Q: What does HISS give for tetragonal YLu₅Ru₄Ni₂ (space group I4/mmm)?
A: The volume per atom is 18.4 A^3/atom.

Task: estimate the PET-MAD-S 1.6 (machine-learned potential) result for orthorhombic TiNb₅Mo₆ (space group Immm).
Answer: volume per atom 16.8 A^3/atom

Q: What does DFT (r2SCAN) give for cubic Cu₃CaYS₄ (space group P-43m)?
A: The volume per atom is 22.3 A^3/atom.

Q: What does hybrid DFT (HSE06) give for orthorhombic Ta₂RuCo₂Ni₃ (space group Amm2)?
A: The volume per atom is 12.7 A^3/atom.

Task: estimate the DFT (r2SCAN) result for tetragonal Ti₅Ru₃ (space group P4/mmm).
Answer: volume per atom 14.9 A^3/atom

Q: What does r2SCAN+SOC give for LiMgLa2Rh2Si4 (space group C222)?
A: The volume per atom is 18.4 A^3/atom.

Task: estimate the MACE-MPA-0 (machine-learned potential) result for Y2TaNbN4O2 (space group Pm).
Answer: volume per atom 13.4 A^3/atom

Q: What does DFT (r2SCAN) give for rhombohedral AgCrTe₂ (space group R-3m)?
A: The volume per atom is 28.8 A^3/atom.

Task: estimate the PET-OMat-S (machine-learned potential) result for monoclinic RbSc₅Te₄Se₄ (space group Cm).
Answer: volume per atom 29.4 A^3/atom

Task: estimate the PET-OMat-S (machine-learned potential) result for ZrTi3Si2 (space group Fmm2).
Answer: volume per atom 16.6 A^3/atom

Task: estimate the DFT (r2SCAN) result for rhombohedral Co₄PtNi₂ (space group R3m).
Answer: volume per atom 11.6 A^3/atom

Task: estimate the SCAN result for tetragonal NbTe₄ (space group P4/mcc).
Answer: volume per atom 29.7 A^3/atom
As measured, it has a volume of 27.67 Å³/atom (diffraction).

Q: What does DFT (r2SCAN) give for tetragonal VPd₂Cu (space group P4/mmm)?
A: The volume per atom is 13.6 A^3/atom.

Task: estimate the PET-OMat-S (machine-learned potential) result for orthorhombic BaCaGa₆SiGe (space group Amm2).
Answer: volume per atom 22.0 A^3/atom

Task: estimate the PET-MAD-S 1.6 (machine-learned potential) result for tetragonal CsF₂ (space group I4/mmm).
Answer: volume per atom 22.2 A^3/atom

Task: estimate the MACE-MPA-0 (machine-learned potential) result for Ti3Ag2Al (space group P4/mmm).
Answer: volume per atom 16.9 A^3/atom